{"compound": "Ta3WS7Se", "space_group": "Cm", "system": "Br substituting for S (site 2 of 7), 1 in 21", "method": "r2SCAN+D3(BJ)", "lattice constant a [Å]": 5.720, "lattice constant b [Å]": 3.302, "lattice constant c [Å]": 24.78, "mean distance from the doped site to its 3 nearest neighbours [Å]": 2.656, "change in volume per atom [%]": 0.767}
{"compound": "cubic yttrium(III) oxide", "space_group": "Ia-3, #206", "system": "P_O defect, 1 in 24", "method": "HSE06", "lattice constant a [Å]": 10.67, "mean distance from the doped site to its 4 nearest neighbours [Å]": 2.559, "change in volume per atom [%]": 2.244}
{"compound": "Ba3In2O5Cl2", "space_group": "I4/mmm, #139", "method": "r2SCAN", "lattice constant a [Å]": 4.255, "lattice constant c [Å]": 25.12, "experiment": "a = 4.236, c = 24.929 Å (diffraction)"}
{"compound": "scheelite-type yttrium vanadate", "system": "Ge_V defect, 12.5% Ge", "method": "r2SCAN", "lattice constant a [Å]": 5.031, "lattice constant c [Å]": 11.20, "mean distance from the doped site to its 4 nearest neighbours [Å]": 1.765, "change in volume per atom [%]": 0.102}
{"compound": "CaBiSe2Br", "space_group": "C2/m, #12", "method": "r2SCAN", "lattice constant a [Å]": 13.94, "lattice constant b [Å]": 4.177, "lattice constant c [Å]": 10.56, "density [g/cm³]": 5.263, "mean distance to the nearest neighbour [Å]": 2.810, "β of the conventional cell [°]": 91.93}
{"compound": "Sc6CoAg2", "space_group": "Amm2, #38", "method": "r2SCAN", "lattice constant a [Å]": 3.391, "lattice constant b [Å]": 14.21, "lattice constant c [Å]": 7.801}
{"compound": "BaRuCoO5", "space_group": "C2/c, #15", "method": "r2SCAN", "remark": "doubtful", "lattice constant a [Å]": 6.769, "lattice constant b [Å]": 9.433, "lattice constant c [Å]": 7.363}
{"compound": "potassium monouranate", "space_group": "Cmmm, #65", "system": "Nb_U defect, 12.5% Nb", "method": "PBEsol", "lattice constant a [Å]": 7.889, "lattice constant b [Å]": 10.61, "lattice constant c [Å]": 3.471, "mean distance from the doped site to its 6 nearest neighbours [Å]": 2.023, "change in volume per atom [%]": -1.041}